Simulation summary

| Formula | Space group | Case | Theory | Remark | Result | experiment |
|---|---|---|---|---|---|---|
| Al2Ga | I4/mmm, No. 139 | - | PBEsol | doubtful | density of states N(E) averaged over approximately E_F ± 0.2 eV 0.338 states/eV per atom | - |
| FeNbO2S2 | Pm | at 8 GPa | PBE | - | density of states N(E) averaged over approximately E_F ± 0.2 eV 0.435 states/eV per atom; spin polarization near E_F 8.68 %; maximum local spin moment 0.553 Bohr magnetons | - |
| NiPt3Te4 | R3m, No. 160 | uniaxial strain ε = -3.6% along [11-20] | rev-vdW-DF2 | - | mean strain normal to the load axis 1.464 % | - |
| CdS | P63mc, No. 186 | - | r2SCAN | - | electron band mass 0.15 m0 | CdS (wurtzite, P63mc): electron mass 0.21 m_e (300 K) |
| CaAl2HfO6 | P4/mmm | - | PBEsol | without LO-TO splitting | maximum zone-center phonon frequency (no LO-TO splitting) 851 cm-1 | - |
| ReMoS3Se | P3m1, No. 156 | - | PBE+D3(BJ) | - | E_f -0.6 eV atom⁻¹ | - |
| B1 RbBr | - | - | PBE+D3(BJ)+SOC | - | computed bandgap energy 4.0 eV | band gap 7.4 eV (rocksalt) |
| Pb4C3Ge | R3m, No. 160 | - | r2SCAN+rVV10 | - | density of states N(E) averaged over approximately E_F ± 0.2 eV 0.180 states/eV per atom | - |
| WSSe | R3m, No. 160 | - | PBE+D3(BJ) | - | unit-cell edge length a 3.218 Å; unit-cell edge length c 18.54 Å; calculated density 8.833 g/cm3; average nearest-neighbor distance ⟨d_NN⟩ 2.452 Å | - |
| Cu7Co2Fe3 | P-4m2, No. 115 | at a pressure of 4 GPa | RPBE | - | magnetic moment per atom 0.9 Bohr magnetons per atom | - |
| SbGa2AlN4 | P-42m, No. 111 | - | LDA | doubtful: it includes the strain energy of another functional's geometry | E_f -0.4 eV atom⁻¹ | - |
| alpha-MoO3 | - | - | rVV10 | - | compression modulus 57 GPa | - |
| ordered Zr0.5Ti0.5Se2 | P2/m, No. 10 | +3% (100) biaxial strain | PBE+D3(BJ) | - | volume 23 A^3/atom | unstrained Zr0.5Ti0.5Se2 (P2/m): volume 23.13 Å³/atom (diffraction) |
| rutile SnO2 | - | at a pressure of 5 GPa | r2SCAN | without LO-TO splitting | maximum zone-center phonon frequency (no LO-TO splitting) 793 cm-1 | SnO2 (rutile, P42/mnm) at ambient pressure: highest zone-centre phonon 779.2 cm⁻¹ (powder, Raman) |
| Al2Cu5Rh | R-3m, No. 166 | - | PBE | - | volume 13 A^3/atom | - |
| L12 Fe3Ga | Pm-3m | - | LAK | - | density of states N(E) averaged over approximately E_F ± 0.2 eV 0.461 states/eV per atom; ⟨v_F⟩ 4.236 10⁵ m/s; spin polarization near E_F -23.36 %; maximum local spin moment 2.697 Bohr magnetons | Fe3Ga (Fm-3m): ordered moment 2.5 μB (for Fe) |
| KLiTa2O6 | R32 | - | SevenNet-l3i5 (machine-learned potential) | - | volume 12 A^3/atom | - |
| Ga3NO3 | R-3m, No. 166 | uniaxial strain ε = -1% along [11-20] | GFN1-xTB (tight binding) | - | E(ε) − E(0) 0.594 meV per atom; σ_uniaxial (tensile > 0) -1.706 GPa | - |
| ZrSi3O8 | C2, No. 5 | - | PBEsol | - | E_f -2.9 eV atom⁻¹ | - |
| ordered PbS0.25Se0.25Te0.5 | Pm, No. 6 | - | rSCAN | doubtful: it includes the strain energy of another functional's geometry | E_f -0.6 eV atom⁻¹ | - |
| RhPtO4 | Pmmm | +1.2% biaxial strain in the (001) plane | PBE | - | volume 11 A^3/atom | - |
| VMgPCl | P4/mmm, No. 123 | -0.75% (001) biaxial strain | PBE | doubtful | density of states N(E) averaged over approximately E_F ± 0.4 eV 0.655 states/eV per atom | - |
| MgSiO3 ilmenite | - | - | PBE | - | compression modulus 188 GPa | bulk modulus 212 GPa (ilmenite, adiabatic) |
| GeSc2Se2Te2 | - | ultrathin sheet | r2SCAN | doubtful | valence band maximum below the vacuum level 6.0 eV | - |